Calculated properties

According to HSEsol, Li2Tl2GeTe4 [No. 42] has a calculated band gap E_g of 0.85 eV. According to r²SCAN+rVV10, CaMgZnAs2 [No. 156] has a net spin moment of 0.00 μB/atom. According to r²SCAN, Rb2CuTaTe4 [No. 70] has a mean atomic volume of 37.8 A^3/atom. At the DD-RSH-CAM with spin-orbit coupling level, MgZn2BeO4 [No. 121] shows a calculated band gap E_g of 5.72 eV. According to HSE06, TbMoO4Cl [No. 12] (remark: 4f moments left out) has a net spin moment of 0.00 μB/atom. According to r²SCAN, bismuth indate (BiInO3) [No. 33] has a mean atomic volume of 14.2 A^3/atom. Experiment gives it a volume of 13.99 Å³/atom (diffraction). According to r²SCAN, ScAgIn2 [No. 123] has a formation enthalpy of -0.36 eV per atom. At the r²SCAN+rVV10 level, LiInTeS [No. 24] shows a mean atomic volume of 27.1 A^3/atom. At the r²SCAN+rVV10 level, CuHgSeI [No. 33] shows an incompressibility of 35 GPa. According to r²SCAN+rVV10, Ba5Sb2O2 [No. 9] has a net spin moment of 0.00 μB/atom. According to r²SCAN, a Hf4O(010) slab [No. 64] has a γ_surf of 1.94 J/m2. At the r²SCAN level, a Pd7Cu(111) slab [No. 225] shows a γ_surf of 1.54 J/m2. According to r²SCAN+U, CuV6O15 [No. 1] has a crystallographic density D_x of 3.86 g/cm^3, a formation energy with respect to competing phases of 17 meV per atom and a density of states at the Fermi level of 0.21 per eV per atom. According to r²SCAN, Ca3Ir2Ge3 [No. 63] has a crystallographic density D_x of 7.26 g/cm^3, a formation energy with respect to competing phases of 15 meV per atom, a cohesive energy E_c of 4.75 eV per atom and a density of states at the Fermi level of 0.41 per eV per atom. According to r²SCAN, TiMo(PO4)3 [R-3] has a crystallographic density D_x of 3.08 g/cm^3, a formation energy with respect to competing phases of 23 meV per atom and a cohesive energy E_c of 5.69 eV per atom. According to AMSET without the carriers' screening of phonons (r²SCAN's bands fitted to HSE06's, with spin-orbit coupling), Mg4GeSi [No. 166] (temperature: 300, bands: hse06, carriers: electrons, doping: 19) has an electron mobility at 300 K (AMSET) of 410 cm²/(V s), a μ_e (AMSET, 300 K, second-best axis) of 410 cm²/(V s), a relative contribution of polar optical phonons to electron scattering in the pure crystal at 300 K of 94 %, a polar optical phonon scattering rate of electrons in the pure crystal at 300 K of 15.4 per ps, an electron mobility at n = 10¹⁹ cm⁻³ and 300 K (AMSET) of 212 cm²/(V s) and an electrical conductivity σ calculated with AMSET for 10¹⁹ cm⁻³ electron doping at 300 K of 339 S/cm.